First-principles data

Q: What does GGA-PBEsol give for tetragonal Ba2SeH2 (I4/mmm) (+1% biaxial strain in the (100) plane) (remark: without LO-TO splitting)?
A: The highest-frequency Γ mode without LO–TO splitting is 843 cm^-1.

Q: What does GGA-PBEsol give for hexagonal Zr5CN4 (P-6m2) (on the lattice of Nb5CN4)?
A: The density of states within about 0.2 eV of the Fermi energy is 0.550 states/eV per atom.

Task: estimate the r²SCAN result for rhombohedral Zn5Se2Te3 (R3m).
Answer: electron effective mass 0.13 mₑ

Q: What does optPBE-vdW give for rhombohedral Zn2SiGeSe6 (R3) (+1.5% uniaxial strain along [0001])?
A: The frequency of the lowest Γ-point optical mode (negative values denote imaginary frequencies) is 59.27 cm^-1.

Q: What does PET-MAD-S 1.6 (machine-learned potential) give for tetragonal WCu2In intermetallic (P4/mmm)?
A: The volume per atom is 15 Å^3/atom.

Q: What does r²SCAN give for Ga3PAs2 (P3m1) (+1.5% uniaxial strain along [0001], other dimensions held)?
A: The ΔE vs. the undeformed cell is 2.246 meV atom⁻¹ and the uniaxial stress (tension positive) is 2.394 GPa.

Q: What does GGA-PBEsol give for orthorhombic SrLaIr intermetallic (Cmcm)?
A: The calculated density is 7.307 g/cm³, the mean nearest-neighbour (NN) spacing is 2.978 Å, the length of lattice vector a is 3.959 Å, the b is 22.79 Å, the unit-cell parameter c is 4.220 Å and the average distance from the Ir site to its 2 nearest neighbors is 2.919 Å.

Task: estimate the SCAN result for rhombohedral lithium silver lead iodide LiAgPb2I6 (R3) (remark: doubtful).
Answer: orientationally averaged effective hole mass (harmonic average) 1.797 mₑ

Q: What does HSE give for monoclinic Ti2VSe4Te2 (C2/m)?
A: The net magnetic moment μ is 0.2 μB per atom.

Task: estimate the LDA result for AgSc2AsSe2 (I-4m2).
Answer: elastic tensor component C13 57.54 GPa, elastic tensor component C33 59.62 GPa, elastic tensor component C44 6.36 GPa, ν_VRH 0.451, longitudinal wave velocity of the polycrystalline aggregate 3.898 km/s and polycrystalline shear wave velocity 1.170 km/s

Task: estimate the PBEsol+D3(BJ) result for Sr2CaAg (P4mm) (remark: doubtful).
Answer: average Fermi velocity 3.023 10⁵ m/s

Task: estimate the GGA-PBEsol result for tetragonal AlKGeO4 (I-4).
Answer: low-frequency dielectric constant 6

Task: estimate the LDA result for rhombohedral zinc aluminum sulfide ZnAl2S4 (R-3m).
Answer: computed VBM–CBM gap 1.2 eV
When ZnAl2S4 (Fd-3m) is measured, the band gap is 3.5 eV (single crystal, 300 K, optical absorption edge).

Task: estimate the r²SCAN result for quaternary Heusler GaCoFeCr (F-43m) (remark: doubtful: the cells may be in different spin or electronic states, so their differences needn't come from the stated change).
Answer: calculated density 7.775 g/cm³, mean nearest-neighbour (NN) spacing 2.541 Å, length of lattice vector a 5.868 Å and average distance from the Ga site to its 8 nearest neighbors 2.541 Å
Experimentally, it has a = 5.79 Å (polycrystal, 295 K, X-ray diffraction).

Task: estimate the PET-OMat-S (machine-learned potential) result for NiCu4Al5 (P4/mmm).
Answer: formation energy per atom -0.3 eV/atom

Q: What does GGA-PBEsol give for Cs2PdF6 (P-3m1) (at 20 GPa)?
A: The volume per atom is 13 Å^3/atom.
Experiment gives Cs2PdF6 (Fm-3m) at ambient pressure a volume of 20.25 Å³/atom (diffraction).

Task: estimate the SevenNet-0 (machine-learned potential) result for tetragonal Ga6P2As3Sb (P-4m2) (+3% biaxial strain in the (001) plane, other dimensions held).
Answer: frequency of the lowest Γ-point optical mode (negative values denote imaginary frequencies) 42.56 cm^-1

Task: estimate the GGA-PBEsol result for MgZrAuZn (F-43m).
Answer: frequency of the lowest Γ-point optical mode (negative values denote imaginary frequencies) 102.8 cm^-1

Q: What does N12 give for monoclinic Cu5Ag intermetallic (P2/m)?
A: The volume per atom is 13 Å^3/atom.

Q: What does vdW-DF3-opt2 give for rhombohedral rubidium potassium chloride RbKCl2 (R-3m)?
A: The volume per atom is 32 Å^3/atom.

Q: What does r²SCAN give for orthorhombic IrCu3 intermetallic (Pmm2)?
A: The e-ph coupling constant is 0.364 and the electron mean free path (EMFP) at 300 K is 7.507 nm.

Q: What does MACE-MPA-0 (machine-learned potential) give for cubic VW3 intermetallic (Fm-3m)?
A: The formation energy per atom is -0.1 eV/atom.

Task: estimate the optPBE-vdW result for tetragonal magnesium cadmium zinc oxide Mg2CdZnO4 (P-4m2) (+1% uniaxial strain along [001]).
Answer: volume per atom 13 Å^3/atom

Q: What does r2SCAN+rVV10 give for tetragonal Ag2BeGeTe4 (I-42m) (on the lattice of BeAg2SnTe4)?
A: The density of states within about 0.2 eV of the Fermi energy is 0.199 states/eV per atom.